Compound, Symmetry, Case, Functional, Result, expt.
Br9Cs3Sb2, "P-3m1, no. 164", -, r2SCAN+rVV10, cell volume per atom 36.6 Å^3/atom, volume 37.80 Å³/atom (diffraction)
ordered Hf0.5Ti0.5Ta2O4N2, "P2_1, no. 4", (101) facet, r²SCAN, surface formation energy 1.55 J/m², -
BiCsGe, "Pnma, no. 62", -, r²SCAN, cell volume per atom 44.0 Å^3/atom, -
ordered Mg0.5Zn0.5GeAs2, "P222_1, no. 17", -, a fit to the RPA's screening (on r2SCAN's bands), inverse screening length 1.17 Å⁻¹, -
CoSiV, "Pnma, no. 62", gap: own, "r2SCAN, with independent particles", "layer thickness d (OD = 3, λ = 193 nm) 57 nm; n_film(193 nm) 1.84; thin-film extinction coefficient (k) at λ = 193 nm 1.88", -
GaNaSb4, "C2, no. 5", -, r2SCAN+rVV10, mass per unit volume 5.36 g cm⁻³; energy of cohesion 2.71 eV atom⁻¹, -
CaO14Si4Ta2, "Pmc2_1, no. 26", -, r²SCAN, cell volume per atom 14.1 Å^3/atom, -
Y2BiO2, Cmce, "temperature: 300, bands: hse06, doping: 20", "Boltzmann transport in two models of scattering (r2SCAN's bands fitted to HSE06's, with spin-orbit coupling)", two-signed S(300 K) -9 μV K⁻¹, -